DFT results

InSiP (space group R3m) by MACE-MPA-0 (machine-learned potential) → volume 24.7 Å³/atom
Ti2NAs (space group P63/mmc) by DFT-PBEsol → volume 12.5 Å³/atom
Zn2Ge2P3Sb (space group C2) by PET-OMAD-S (machine-learned potential) → volume 21.5 Å³/atom
Hf3NbRh2 (space group P4/mmm) by DFT-HSE06 → volume 18.1 Å³/atom
Mg2CuAl (space group Amm2) by r2SCAN+SOC → volume 17.5 Å³/atom
Na2CdO2 (space group I4/mmm) by r2SCAN+rVV10 → volume 14.9 Å³/atom
wurtzite CdS (space group P6_3mc), ε_[0001] = +1%, uniaxial by PET-OMAD-S (machine-learned potential) → volume 24.8 Å³/atom; vs measured: unstrained CdS (P63mc): volume = 25.12 Å³/atom (diffraction)
HfZr3N (space group Pm-3m) by DFT (LDA) → volume 17.7 Å³/atom
kesterite Ag2ZnSnS4 by DFT (LDA) → volume 21.5 Å³/atom
ordered Rb0.8Li0.2H (space group R-3m) by DFT-HSE06 → volume 23.1 Å³/atom
ordered ZnGaSnSb2.5As0.5 (space group C2) by GAM → volume 32.6 Å³/atom
ordered MgSe0.5Te0.5 (space group R-3m) by PET-OMAD-S (machine-learned potential) → volume 22.9 Å³/atom
Ge2Sc (space group Fmmm) by DFT (LDA) → volume 17.6 Å³/atom
ScNbCr4 (space group F-43m) by DFT-HSE06 → volume 13.9 Å³/atom
Ca2PbWO6 (space group C2/m) by DFT-r2SCAN → volume 14.2 Å³/atom
ZnN2F2 (space group C2/m) by SevenNet-0+D3(BJ) (machine-learned potential) → volume 13.8 Å³/atom
H2CdO2 (space group Cm) by DFT-r2SCAN → volume 10.0 Å³/atom; vs measured: volume = 9.85 Å³/atom (diffraction)
RuB (space group Immm) by PET-OMat-S (machine-learned potential) → volume 10.3 Å³/atom
Ir2RhPt (space group I-4m2) by DFT-r2SCAN → volume 14.3 Å³/atom
Hg3Zn2S5 (space group R3m) by Stillinger-Weber (force field) → volume 22.9 Å³/atom
Al4SbAs3 (space group P21) by GFN1-xTB (tight binding) → volume 19.9 Å³/atom
W2MoS6 (space group Cm) by rVV10 → volume 18.5 Å³/atom
ordered Rb0.5K1.5NaAs (space group P3m1) by N12-SX → volume 32.5 Å³/atom
BaAg2S2 (space group P-3m1) by PET-MAD-S 1.6 (machine-learned potential) → volume 24.2 Å³/atom; vs measured: volume = 23.97 Å³/atom (diffraction)